Calculated properties

PdFeOTe [P4/nmm], -0.5% uniaxial strain along [110] | PBEsol+SOC | magnetic moment per atom: 0.8 μB per atom
Rb<sub>2</sub>TeBrCl<sub>5</sub> [Cm] | GGA-PBEsol | hole effective mass m<sub>h</sub>* harmonically averaged over directions: 1.839 m_0 | VRH shear modulus G: 3.88 GPa | Hill-averaged Young's modulus: 10.37 GPa | highest Γ-point phonon frequency of the simulation cell: 271.9 cm^-1 | ΔH<sub>mix</sub> relative to Rb<sub>2</sub>TeBr<sub>6</sub> (I4/m) and Rb<sub>2</sub>TeCl<sub>6</sub> (I4/m): 2.400 meV per atom | Voigt-Reuss-Hill Poisson ratio ν<sub>VRH</sub>: 0.336
ordered Al<sub>0.5</sub>Sc<sub>0.5</sub>N [P-4m2] | GGA-PBEsol | calculated lowest direct bandgap: 2.845 eV
wurtzite InN [P63mc], +1.5% shear strain between [1-100] and [0001] | vdW-DF3-opt1 (remark: without LO-TO splitting) | top zone-centre optical mode: 561 cm^-1; vs expt.: InN (F-43m): highest zone-centre phonon = 457 cm⁻¹ (film, Raman scattering)
Ba<sub>2</sub>RuRhPb<sub>2</sub> [P-4m2] | BEEF-vdW | K<sub>0</sub>: 32 GPa
RuGe [P6/mmm] | r2SCAN+rVV10 | calculated energy gap: 0.0 eV; vs expt.: RuGe (B20 cubic, P213): band gap = 0.15 eV (ceramic, electrical resistivity)
VWS2Te2 [P3m1] | r²SCAN | magnetic moment per atom: 0.2 μB per atom
Ca<sub>2</sub>TiGeO<sub>6</sub> [Fm-3m] | GGA-PBEsol | Voigt-Reuss-Hill Poisson ratio ν<sub>VRH</sub>: 0.250 | isotropic aggregate V<sub>P</sub>: 8.757 km/s | transverse wave speed c<sub>T</sub> in a polycrystalline solid: 5.058 km/s | Debye temperature Θ<sub>D</sub> from the average sound velocity: 754.8 K
HfSnO<sub>4</sub> [Cmmm] | HSE | calculated energy gap: 4.1 eV
Al<sub>2</sub>GeTe [I-42d] | HSE | calculated energy gap: 1.6 eV
Mg<sub>2</sub>InAl<sub>3</sub>O<sub>8</sub> [R-3m] | PET-OMat-S (machine-learned potential) (remark: without LO-TO splitting) | top zone-centre optical mode: 677 cm^-1
Ti<sub>2</sub>N [R-3m], on the lattice of Mo2N | HISS | softest optical mode frequency at q = 0 (negative if unstable): 166.6 cm^-1